wurtzite GaN (space group P63mc), (10-10) surface, 13.9 Å film by DFT (PBEsol) -> electron affinity 4.3 eV; vs observed: electron affinity = 4.06 eV ((10-10) face, scanning tunnelling spectroscopy in vacuum)
anhydrite (CaSO<sub>4</sub>) (space group Cmcm), (100) facet, film 7.0 angstroms in thickness by DFT-LDA -> electron affinity 2.0 eV